Simulation summary

Crystal  Symmetry  Case  Method  Remark  Volume [Å³/atom]  experiment
Zr$_{2}$Ge  I4/mcm, tetragonal  -  PET-OMat-S (machine-learned potential)  -  20.1  -
NiPTe  P3m1, trigonal  -  rVV10  -  19.4  -
Zn$_{2}$STe  P3m1, trigonal  +3% axial strain in the [0001] direction  LDA  -  23.6  -
Al$_{4}$PAs$_{3}$  C2/m, monoclinic  -  BEEF-vdW  -  18.1  -
BeCd$_{3}$S$_{4}$  P$\bar{4}$3m, cubic  -  r2SCAN  -  22.1  -
nickel tungstate  P2/c, monoclinic  biaxial ε$_{∥}$ = -1%, (001) plane  r2SCAN+rVV10  not the ground state  10.4  unstrained NiWO4 (P2/c): volume 10.65 Å³/atom (diffraction)
HfZr2TiO8  Cmm2  -  r2SCAN  -  12.2  -
HfTi2Se6  P-31m  -  rVV10  -  23.6  -
Mg$_{3}$Cu$_{2}$In  P4/mmm, tetragonal  -  MS0  -  17.5  -
AgCuAl$_{2}$O$_{4}$  P$\bar{6}$m2, hexagonal  biaxial ε$_{∥}$ = -3.6%, (0001) plane  r2SCAN  -  9.8  -
Ni2TiAl  Fm-3m  -  LDA  -  12.0  -
Mg$_{2}$Y$_{2}$LuIn  P$\bar{3}$m1, trigonal  -  WC  -  25.4  -
GaAlAs2  P2/m  -  GFN1-xTB (tight binding)  -  24.4  -
Au$_{8}$MnCu$_{3}$  C2/m, monoclinic  -  PBEsol  -  15.4  -
YAu$_{2}$Sn  I4/mmm, tetragonal  -  r2SCAN-L  -  21.8  -
AlB$_{5}$P$_{5}$As  Pm, monoclinic  -  GFN1-xTB (tight binding)  -  13.6  -